First-principles data

HSE06 gives CaIrAl4Si2 (P4/mmm) an elastic constant C33 of 189.0 GPa, an elastic constant C44 of 63.70 GPa, a Poisson's ratio (Hill average) of 0.263, a longitudinal speed of sound in a polycrystal of 6.245 km/s, a transverse speed of sound in a polycrystal of 3.542 km/s and an elastic Debye temperature of 448.0 K. PET-MAD-S 1.6 (machine-learned potential) gives orthorhombic GaAl3N4 (gallium aluminum nitride) (Amm2, orthorhombic) a mean lattice thermal conductivity at 300 K of 124.3 W/(m K) and a mean lattice thermal conductivity at 300 K with a single isotope of each element of 130.2 W/(m K). PBEsol gives trigonal Hg1 Mg2 S1 Se2 (P3m1, trigonal) (remark: without LO-TO splitting) a top optical phonon of 335 cm-1. PET-OMat-S (machine-learned potential) predicts that Y2Pt3CuAl2 (P3m1) has a volume of 19 Å³/atom. PBE0 predicts that half-Heusler TiIrAs (F-43m, cubic) has a theoretical band gap of 2.2 eV. MS0 predicts that monoclinic Br3 Ca1 I1 K2 (Cm, monoclinic) (uniaxial [010] strain of +1%) has a theoretical smallest direct gap of 4.494 eV. DD-RSH-CAM gives NaZnP (P63/mmc) a theoretical band gap of 2.0 eV. MACE-MPA-0 (machine-learned potential) predicts that CuCrSe2 (R3m) (at 15 GPa) has a volume of 17 Å³/atom. As measured, CuCrSe2 (R3m) at ambient pressure has a volume of 18.89 Å³/atom (diffraction). r2SCAN predicts that Ag4LiI5 (R-3m) has a volume of 29 Å³/atom. PET-MAD-S 1.6 (machine-learned potential) predicts that hexagonal Cu3Sn intermetallic (P63/mmc, hexagonal) (+3% equibiaxial strain in (11-20)) has an energy relative to the unstrained cell of 11.04 meV/atom and a mean in-plane stress, positive in tension of 4.064 GPa. PET-MAD-S 1.6 (machine-learned potential) predicts that In3Al2P3As2 (Imm2) (-2% biaxial strain in the (001) plane) has an energy relative to the unstrained cell of 6.042 meV/atom and a mean in-plane stress, positive in tension of -2.014 GPa. LAK gives ZnSiP2 (P-4m2) an energy of formation of -0.4 eV/atom. In experiments on ZnSiP2 (I-42d), the formation enthalpy is -123.9 kJ/mol. HISS+SOC gives zircon-type YVO4 (strained +4.5% in shear between [001] and [100]) a theoretical band gap of 5.4 eV. Experiment gives unstrained YVO4 (zircon, I41/amd) a band gap of 3.8 eV (single crystal, optical absorption and reflectance). r2SCAN+D3(BJ)-ATM gives Cu2ZnI4 (I-42m) (+1% uniaxial strain along [100]) a theoretical band gap of 2.2 eV. Experiment gives Cu2ZnI4 (I-42m) a band gap of 3.1 eV (film, optical absorption). HSE06 gives rhombohedral Mg2Pd3In intermetallic (R-3m, rhombohedral) a bulk modulus of 100 GPa. r2SCAN predicts that Al2In2NAsSb2 (Fmm2) has a lowest optical phonon at the zone centre (negative if imaginary) of 61.22 cm⁻¹.